Simulation summary

1. InAlAsSb (Pmm2, orthorhombic), at the lattice parameters of GaAlAsSb: DFT (PBEsol) (remark: without LO-TO splitting) highest phonon wavenumber at q = 0 (without LO–TO splitting) 364 1/cm
2. Ti2P2As3I3 (Cm), +1.5% uniaxial strain along [010]: PBE+D3(BJ) calculated band-gap energy 0.00 eV
3. AlB2-type VB2 (P6/mmm): DFT (PBEsol) Debye temperature (elastic) 1164 K; vs expt.: Debye temperature = 693 K (calorimetric, low-temperature heat capacity)
4. β-Zn2V2O7 (C2/m), at 3 GPa: DFT (PBE) average electron effective mass 1.35 m0
5. BaLaNi2S6 (Fm-3m): PET-OMat-S (machine-learned potential) (remark: without LO-TO splitting) highest phonon wavenumber at q = 0 (without LO–TO splitting) 362 1/cm
6. fluorite-type NiSi₂: DFT (r2SCAN) (remark: without LO-TO splitting) highest phonon wavenumber at q = 0 (without LO–TO splitting) 334 1/cm
7. ScTeCl, two-dimensional (2D) nanosheet: DFT (r2SCAN) softest optical mode frequency at q = 0 (negative if unstable) 34.25 1/cm
8. SbAlPAs (P3m1, trigonal): DFT-LDA calculated band-gap energy 0.00 eV
9. 2H-WSe₂: optB88-vdW G_Hill 37.02 GPa, Hill-averaged Young's modulus 89.94 GPa, elastic tensor component C11 194.1 GPa, elastic tensor component C12 46.07 GPa, elastic tensor component C13 12.07 GPa; vs expt.: WSe2 (P63/mmc): Young's modulus = 258.6 GPa (monolayer)
10. Si₄GeC₂Sn (Pm, monoclinic): DFT (PBEsol) cell length a 6.023 angstrom, lattice parameter b 3.352 angstrom, unit-cell parameter c 6.378 angstrom, ρ_calc 4.225 g/cm^3, average nearest-neighbor distance 1.965 angstrom, β (conventional cell) 90.13 °
11. WS3 (P6/mmm): DFT (PBEsol) ρ_calc 4.263 g/cm^3, average nearest-neighbor distance 2.323 angstrom, cell length a 9.028 angstrom, unit-cell parameter c 4.636 angstrom, mean bond length between the S site and its 2 nearest neighbours 2.325 angstrom
12. α′-Ag3In (Pm-3m), at 15 GPa: DFT (PBE) volume 16.7 Å³ per atom; vs expt.: Ag3In (Pm-3m) at ambient pressure: volume = 17.79 Å³/atom (diffraction)
13. moganite (SiO₂), +1% uniaxial strain parallel to [001]: DFT (PBEsol) strain energy per atom -0.003 meV atom⁻¹, longitudinal stress in uniaxial tension (+) or compression (−) 0.517 GPa
14. InGaS₂ (R3m, rhombohedral): PBE+D3(BJ) hole effective mass (harmonic mean over directions) 0.304 m0, G_Hill 19.78 GPa, Hill-averaged Young's modulus 49.11 GPa, elastic tensor component C11 90.16 GPa, elastic tensor component C12 25.92 GPa
15. PdTe₂, two-dimensional (2D) nanosheet, strained +2% along both in-plane axes: optB88-vdW softest optical mode frequency at q = 0 (negative if unstable) 60.70 1/cm
16. Ti₅CN₄ (R3̄m, rhombohedral), (112̄0) in-plane biaxial strain of -1%: DFT (PBEsol) ε_zz (z normal to the (112̄0) plane) 0.633 %